First-principles data

When K2LaYO4 (P2/m, monoclinic) is calculated with SCAN+rVV10, the onset of strong absorption (10 per μm) is 4.825 eV, the reflectance at 589 nm is 10.03 %, the refractive index at 589 nm is 1.927, the extinction coefficient at 589 nm is 0.000, the refractive index at 193 nm is 2.261 and the extinction coefficient at 193 nm is 0.613.
We ran HSE06 on BTe (Fmm2, orthorhombic) and found that its onset of strong absorption (10 per μm) is 3.550 eV, its reflectance at 589 nm is 25.27 %, its refractive index at 589 nm is 3.022, its extinction coefficient at 589 nm is 0.000, its refractive index at 193 nm is 2.311 and its extinction coefficient at 193 nm is 2.513.
We ran r2SCAN on Ba2GeS3 (C2/c, monoclinic) and found that its onset of strong absorption (10 per μm) is 3.044 eV, its reflectance at 589 nm is 22.02 %, its refractive index at 589 nm is 2.768, its extinction coefficient at 589 nm is 0.000 and its extinction coefficient at 193 nm is 1.248.
When CuNbO3 (P2_1/c, monoclinic) is calculated with r2SCAN, the onset of strong absorption (10 per μm) is 1.577 eV, the reflectance at 589 nm is 33.36 %, the refractive index at 589 nm is 3.043, the refractive index at 193 nm is 2.046 and the extinction coefficient at 193 nm is 1.443.
When ordered Mg0.5Hg0.5GeP2 (I-4, tetragonal) (+2.4% axial strain in the [001] direction) is calculated with LAK, the onset of strong absorption (10 per μm) is 2.397 eV, the reflectance at 589 nm is 34.00 %, the refractive index at 589 nm is 3.790, the extinction coefficient at 589 nm is 0.162, the refractive index at 193 nm is 1.737 and the extinction coefficient at 193 nm is 2.337.
When Na2CuPS4 (I-42m, tetragonal) is calculated with HSE06, the onset of strong absorption (10 per μm) is 3.009 eV, the reflectance at 589 nm is 18.01 %, the refractive index at 589 nm is 2.475, the extinction coefficient at 589 nm is 0.000, the refractive index at 193 nm is 2.082 and the extinction coefficient at 193 nm is 1.174.
We ran r2SCAN on ordered ZrAuAl0.25Ga0.75 (P-43m, cubic) (+3% axial strain in the [001] direction) and found that its onset of strong absorption (10 per μm) is 1.365 eV, its reflectance at 589 nm is 52.87 %, its refractive index at 589 nm is 5.157, its extinction coefficient at 589 nm is 2.420 and its extinction coefficient at 193 nm is 2.072.
When SiC2N4 (Pn-3m, cubic) ((111)-plane biaxial strain: +2.4%) is calculated with HSE06, the onset of strong absorption (10 per μm) is 5.757 eV, the reflectance at 589 nm is 5.482 %, the refractive index at 589 nm is 1.611, the extinction coefficient at 589 nm is 0.000, the refractive index at 193 nm is 2.339 and the extinction coefficient at 193 nm is 1.140.
We ran PBEsol on ZnGa2S2TeSe (P1, triclinic) (-0.8% axial strain in the [001] direction) and found that its onset of strong absorption (10 per μm) is 2.325 eV, its reflectance at 589 nm is 30.97 %, its refractive index at 589 nm is 3.496, its extinction coefficient at 589 nm is 0.207, its refractive index at 193 nm is 1.825 and its extinction coefficient at 193 nm is 2.262.
When GaIn2N3 (Imm2) is calculated with HSE06, the onset of strong absorption (10 per μm) is 2.276 eV, the reflectance at 589 nm is 20.30 %, the refractive index at 589 nm is 2.561, the extinction coefficient at 589 nm is 0.415, the refractive index at 193 nm is 2.490 and the extinction coefficient at 193 nm is 1.050.
In the lab, MgSe (halite type, Fm-3m) shows a refractive index of 2.48 (at 589 nm). We ran mTASK on B3 magnesium selenide and found that its onset of strong absorption (10 per μm) is 6.708 eV, its reflectance at 589 nm is 8.628 %, its refractive index at 589 nm is 1.832, its extinction coefficient at 589 nm is 0.000, its refractive index at 193 nm is 2.432 and its extinction coefficient at 193 nm is 0.114.
When Hg2Zn2S3Te (Cm) is calculated with r2SCAN, the onset of strong absorption (10 per μm) is 2.218 eV, the reflectance at 589 nm is 25.83 %, the refractive index at 589 nm is 3.008, the extinction coefficient at 589 nm is 0.398, the refractive index at 193 nm is 1.967 and the extinction coefficient at 193 nm is 1.833.
Measurements on AgGaTe2 (I-42d) find a refractive index of 3 (infrared refractive index). When silver gallium telluride (P-4m2, tetragonal) is calculated with HSE06, the onset of strong absorption (10 per μm) is 1.893 eV, the reflectance at 589 nm is 26.98 %, the refractive index at 589 nm is 3.040, the extinction coefficient at 589 nm is 0.576, the refractive index at 193 nm is 1.907 and the extinction coefficient at 193 nm is 2.345.
When MgZnBiSbN4 (Pc, monoclinic) ((001)-plane biaxial strain: +2%) is calculated with HSE06, the onset of strong absorption (10 per μm) is 2.436 eV, the reflectance at 589 nm is 27.75 %, the refractive index at 589 nm is 3.227, the extinction coefficient at 589 nm is 0.001, the refractive index at 193 nm is 2.140 and the extinction coefficient at 193 nm is 1.561.
We ran GW (G0W0 from HSE06) on rhombohedral double perovskite Ba2BiSbO6 ((0001)-plane biaxial strain: -1%) and found that its onset of strong absorption (10 per μm) is 4.568 eV, its reflectance at 589 nm is 13.01 %, its refractive index at 589 nm is 2.128, its extinction coefficient at 589 nm is 0.000, its refractive index at 193 nm is 2.588 and its extinction coefficient at 193 nm is 1.006.
When β-silver aluminate ((001)-plane biaxial strain: -1%) is calculated with r2SCAN, the onset of strong absorption (10 per μm) is 4.116 eV, the reflectance at 589 nm is 11.49 %, the refractive index at 589 nm is 2.019, the extinction coefficient at 589 nm is 0.101, the refractive index at 193 nm is 2.087 and the extinction coefficient at 193 nm is 0.555.
We ran DSH on calcium hydride fluoride (P-43m, cubic) and found that its onset of strong absorption (10 per μm) is 6.596 eV, its reflectance at 589 nm is 4.987 %, its refractive index at 589 nm is 1.575, its extinction coefficient at 589 nm is 0.000, its refractive index at 193 nm is 1.961 and its extinction coefficient at 193 nm is 0.005.
When K2LiScBr6 (P4/mbm, tetragonal) is calculated with PBEsol, the onset of strong absorption (10 per μm) is 2.932 eV, the reflectance at 589 nm is 14.14 %, the refractive index at 589 nm is 2.205, the extinction coefficient at 589 nm is 0.006, the refractive index at 193 nm is 2.329 and the extinction coefficient at 193 nm is 0.650.
When LiICl2 (P6_3/mmc, hexagonal) is calculated with r2SCAN, the onset of strong absorption (10 per μm) is 3.533 eV, the reflectance at 589 nm is 14.31 %, the refractive index at 589 nm is 2.216, the extinction coefficient at 589 nm is 0.033, the refractive index at 193 nm is 1.531 and the extinction coefficient at 193 nm is 0.440.
We ran r2SCAN on MgK2SiTeSe3 (Cm, monoclinic) (keeping the MgTl2SiTeSe3 lattice) and found that its onset of strong absorption (10 per μm) is 3.636 eV, its reflectance at 589 nm is 16.73 %, its refractive index at 589 nm is 2.384, its extinction coefficient at 589 nm is 0.000, its refractive index at 193 nm is 2.252 and its extinction coefficient at 193 nm is 1.782.
We ran PBEsol on BaBiCuTe3 (Cmcm) (on the lattice of BaYCuTe3) and found that its onset of strong absorption (10 per μm) is 1.597 eV, its reflectance at 589 nm is 51.83 %, its refractive index at 589 nm is 5.412, its extinction coefficient at 589 nm is 1.955, its refractive index at 193 nm is 1.129 and its extinction coefficient at 193 nm is 1.960.
When W3Se3S2Te (Cm, monoclinic) (applied [100]–[010] shear of +4.5%) is calculated with r2SCAN+D3(BJ), the onset of strong absorption (10 per μm) is 1.819 eV, the reflectance at 589 nm is 39.82 %, the refractive index at 589 nm is 4.345, the extinction coefficient at 589 nm is 0.560, the refractive index at 193 nm is 2.020 and the extinction coefficient at 193 nm is 2.304.
When ordered In0.5Ga0.25Al0.25N (Amm2, orthorhombic) (uniaxial [100] strain of +1%, laterally clamped) is calculated with HSE06, the onset of strong absorption (10 per μm) is 3.527 eV, the reflectance at 589 nm is 18.81 %, the refractive index at 589 nm is 2.521, the extinction coefficient at 589 nm is 0.152, the refractive index at 193 nm is 2.663 and the extinction coefficient at 193 nm is 0.856.
When MgCs2SiTeSe3 (Cm, monoclinic) is calculated with PBEsol, the onset of strong absorption (10 per μm) is 2.990 eV, the reflectance at 589 nm is 20.43 %, the refractive index at 589 nm is 2.649, the extinction coefficient at 589 nm is 0.000, the refractive index at 193 nm is 1.753 and the extinction coefficient at 193 nm is 1.897.
When Ag3CuS2 (I41/a) (+0.8% biaxial strain in the (001) plane) is calculated with r2SCAN, the onset of strong absorption (10 per μm) is 2.099 eV, the reflectance at 589 nm is 34.19 %, the refractive index at 589 nm is 3.751, the refractive index at 193 nm is 1.716 and the extinction coefficient at 193 nm is 1.692.
In experiments on Sb2S3 (amorphous), the refractive index is 3.148 (at 633 nm, ellipsometry). When Sb2S3 (Fddd) is calculated with HSE06, the onset of strong absorption (10 per μm) is 1.218 eV, the reflectance at 589 nm is 35.97 %, the refractive index at 589 nm is 3.558, the extinction coefficient at 589 nm is 1.206, the refractive index at 193 nm is 1.010 and the extinction coefficient at 193 nm is 2.011.
When Sn3PbO8 (Pm, monoclinic) ((001)-plane biaxial strain: -1%) is calculated with LDA, the onset of strong absorption (10 per μm) is 2.363 eV, the reflectance at 589 nm is 19.40 %, the refractive index at 589 nm is 2.510, the extinction coefficient at 589 nm is 0.368, the refractive index at 193 nm is 2.212 and the extinction coefficient at 193 nm is 0.564.
Experimentally, unstrained AgAlSe2 (chalcopyrite, I-42d) has a refractive index of 2.47. We ran r2SCAN on chalcopyrite silver aluminum selenide (I-42d, tetragonal) (+1.6% axial strain in the [110] direction) and found that its onset of strong absorption (10 per μm) is 3.280 eV, its reflectance at 589 nm is 21.77 %, its refractive index at 589 nm is 2.745, its extinction coefficient at 589 nm is 0.103, its refractive index at 193 nm is 2.457 and its extinction coefficient at 193 nm is 1.634.
In experiments on LaAlO3 (R-3c), the refractive index is 2 (single crystal, at 611 nm). When cubic perovskite lanthanum aluminate is calculated with r2SCAN, the onset of strong absorption (10 per μm) is 5.189 eV, the reflectance at 589 nm is 13.02 %, the refractive index at 589 nm is 2.129, the extinction coefficient at 589 nm is 0.000, the refractive index at 193 nm is 2.176 and the extinction coefficient at 193 nm is 0.805.
When CuGaOS (P2_1/c, monoclinic) is calculated with r2SCAN, the onset of strong absorption (10 per μm) is 2.592 eV, the reflectance at 589 nm is 19.24 %, the refractive index at 589 nm is 2.515, the extinction coefficient at 589 nm is 0.317, the refractive index at 193 nm is 2.180 and the extinction coefficient at 193 nm is 1.149.
In experiments on unstrained WO3 (P21/c), the refractive index is 2.3. We ran PBEsol on tetragonal WO3 (P4/ncc) (+1.5% uniaxial strain along [001], other dimensions held) and found that its onset of strong absorption (10 per μm) is 1.917 eV, its refractive index at 589 nm is 3.043, its refractive index at 193 nm is 1.382 and its extinction coefficient at 193 nm is 0.974.
We ran HSE06 on ordered Ba0.5Ca1.5ZnNAs (Pm, monoclinic) and found that its onset of strong absorption (10 per μm) is 2.699 eV, its reflectance at 589 nm is 25.60 %, its refractive index at 589 nm is 3.048, its extinction coefficient at 589 nm is 0.033, its refractive index at 193 nm is 1.747 and its extinction coefficient at 193 nm is 1.587.